Simulation summary

Calculations on Cu3PAs (P-6m2) with MACE-MPA-0 (machine-learned potential) yield an average volume per atom of 17.7 Å3/atom. Experiment gives unstrained SiO2 (P3221) a volume of 12.55 Å³/atom (diffraction). With PET-MAD-S 1.6 (machine-learned potential), we obtain for alpha-quartz SiO<sub>2</sub> (-0.75% biaxial strain in the (11-20) plane) an average volume per atom of 12.5 Å3/atom. With PET-MAD-S 1.6 (machine-learned potential), we obtain for ZrTiO4 (Cmmm) an average volume per atom of 11.6 Å3/atom. With r²SCAN+D3(BJ), we obtain for ordered In<sub>0.5</sub>Ga<sub>0.5</sub>S<sub>0.25</sub>Se<sub>0.75</sub> (P3m1) (-2% biaxial strain in the (0001) plane) an average volume per atom of 25.5 Å3/atom. Calculations on TiZrN2 (P-6m2) with DFT-PBEsol yield an average volume per atom of 10.6 Å3/atom. Experimentally, HgTe (F-43m) has a volume of 33.50 Å³/atom (diffraction). With DFT (LDA), we obtain for HgTe (P6<sub>4</sub>22) an average volume per atom of 30.2 Å3/atom. Calculations on ordered CrW<sub>0.5</sub>Mo<sub>0.5</sub>N<sub>2</sub> (P3m1) (+0.8% biaxial strain in the (0001) plane) with DFT-PBE yield an average volume per atom of 9.3 Å3/atom. With DFT-PBE, we obtain for NiRu (R-3m) (+1.2% biaxial strain in the (0001) plane) an average volume per atom of 12.8 Å3/atom.